Calculated properties

Measurements on RuNb (Pm-3m) find a volume of 16.14 Å³/atom (diffraction). According to revTPSS, B2 RuNb has a volume per atom of 15.6 Å³ per atom.

When MgO (rock salt, Fm-3m) is measured, the band gap is 7.7 eV. At the HSE06@PBE level, magnesia (space group P4_2/mnm) shows a computed band gap of 5.22 eV.

According to GGA-PBEsol, the lead tin ruthenium oxide Pb3SnRu2O9 (space group P4/mmm) (+1% biaxial strain in the (110) plane) (remark: doubtful: the average over energy may be far from the value at the Fermi level itself, and can even change the other way) has an electronic density of states near the Fermi level (within about 0.4 eV) of 0.387 states/eV per atom and a spin polarization near the Fermi level of -16.15 %.

At the HSE06+D3(BJ) level, a 2D slab of GeAsSe (+3% biaxial strain in its plane) shows a computed direct band gap of 2.508 eV.

Experiment gives unstrained Cu2ZnGeSe4 (I-4) a band gap of 1.38 eV (powder, diffuse reflectance). At the GGA-PBEsol level, kesterite-type CZGSe (-3% uniaxial strain along [110], other dimensions held) (remark: doubtful: the gap is so narrow that the bands may be crossed or inverted) shows a computed direct band gap of 0.034 eV.

At the GGA-PBEsol level, AuAg2Ga2 intermetallic (space group Aea2) (remark: doubtful) shows an electronic density of states near the Fermi level (within about 0.2 eV) of 0.355 states/eV per atom.

At the GGA-PBEsol level, the scandium indium gallium nitride Sc2InGa3N6 (space group Pm) (+1.5% biaxial strain in the (010) plane, other dimensions held) shows a strain energy E_s of 7.040 meV/atom and a mean in-plane stress σ_∥ (positive = tensile) of 7.121 GPa.

At the GGA-PBEsol level, the barium strontium antimonide BaSr2Sb2 (space group Cmc2_1) shows a heat of formation of -1.00 eV/atom.

At the GGA-PBEsol level, WAu intermetallic (space group Pm-3m) shows a volume per atom of 16.3 Å³ per atom.

At the r²SCAN level, SrAl2ZrO6 (space group R32) shows a lowest zone-center optical phonon frequency (negative if imaginary) of -220.3 cm-1.

At the rev-vdW-DF2 level, the lead chromium nitride Pb2CrN2 (space group I4/mmm) shows a heat of formation of 0.53 eV/atom.

According to GGA-PBE, V2Nb2CN3 (space group Cm) (-1% uniaxial strain along [001]) has a lattice parameter along the a axis of 10.13 angstrom, a lattice constant b of 3.066 angstrom, a c-axis lattice parameter of 5.238 angstrom, a mass per unit volume of 7.085 g/cm3, a ⟨d_NN⟩ of 2.053 angstrom and a smallest first-neighbour distance of niobium of 2.058 angstrom.

According to GGA-PBE, the strontium iridium vanadium oxide Sr2IrVO6 (space group I4/m) (+2% biaxial strain in the (110) plane) has a strain energy E_s of 8.232 meV/atom and a mean in-plane stress σ_∥ (positive = tensile) of 5.561 GPa.

At the GGA-PBE level, Al3As2Sb (space group I-4m2) (remark: doubtful) shows a low-frequency dielectric constant of 12.6.

In the lab, ZnTe (sphalerite, F-43m) shows an electronic permittivity of 7.28. In the lab, ZnTe (zincblende, F-43m) shows a refractive index of 2.72 (at 2870 nm). According to GGA-PBE, zinc telluride (space group P6_3mc) (remark: doubtful) has a mean clamped-ion dielectric constant of 8.926 and an isotropically averaged refractive index n(λ → ∞) of 2.988.

According to r²SCAN, FeRbPO4 (space group P2_1) has a total magnetic moment per atom of 0.00 μ_B/atom.

At the PBE+D3 level, a 2D slab of tellurium monoiodide (-1.5% biaxial strain in its plane) shows an EA of 4.29 eV.

At the PBE+D3(BJ) level, the tungsten molybdenum selenide W3MoSe8 (space group Imm2) (-4.5% biaxial strain in the (010) plane) shows a hole effective mass (harmonic mean over directions) of 0.618 m_0, a strain energy E_s of 64.33 meV/atom and a mean in-plane stress σ_∥ (positive = tensile) of -12.42 GPa.

At the GGA-PBE level, TaCrMoC3 (space group P3m1) shows a total magnetic moment per atom of 0.28 μ_B/atom.

At the GFN1-xTB (tight binding) level, SnGeSi8 (space group R3m) (+0.75% biaxial strain in the (0001) plane) shows a strain energy E_s of 1.238 meV/atom and a mean in-plane stress σ_∥ (positive = tensile) of 1.147 GPa.

At the PBE+D3(BJ) level, VBrCl (space group Cm) (-1% uniaxial strain along [100]) shows a maximum local spin moment of 2.312 μ_B, a strain energy E_s of 0.366 meV/atom and a uniaxial stress (+ tensile, − compressive) of -0.530 GPa.

At the LDA level, barium hydride (space group Pnma) shows a mean clamped-ion dielectric constant of 4.631.

According to PBE+D3, Al4Se3S (space group P3m1) has an incompressibility of 31 GPa.

According to HSE06@PBE, InSbOF5 (space group C2/m) (+6.75% shear strain between [001] and [010]) has a computed band gap of 1.39 eV.